wurtzite GaN in P63mc, no. 186 | PBEsol | cell volume per atom 11.4 A^3/atom [observed: volume 11.52 Å³/atom (diffraction)]
HfSnGeSiO8 in Cmmm, no. 65, 2/2 superlattice | r2SCAN | directionally averaged hole effective mass (harmonic mean) 1.548 m_0
HfZrTi2Si2Ge2 in Pm, 2 + 2 superlattice | r2SCAN | cell volume per atom 16.6 A^3/atom
Zr2CSe MAX phase in P63/mmc, no. 194 | LDA | formation energy from the elements -1.36 eV atom⁻¹
RuFe2 in Fmmm | PW91 | net magnetic moment μ 1.86 Bohr magnetons per atom
ZrS2, freestanding sheet | r²SCAN+rVV10 | E_vac − E_CBM 5.31 eV
Ta2CN in P-62m, no. 189, 2/2 superlattice | r2SCAN | mass per unit volume 13.64 g/cm³ | mean distance to the closest neighbouring atom 2.107 Å | a-axis length 5.266 Å | c 11.80 Å | average distance from N to its 5 nearest neighbors 2.171 Å | average distance from C to its 5 nearest neighbors 2.164 Å
Cs2Sn2IBr4Cl in P4/mmm, no. 123, 2/2 superlattice | r2SCAN | formation energy from the elements -1.44 eV atom⁻¹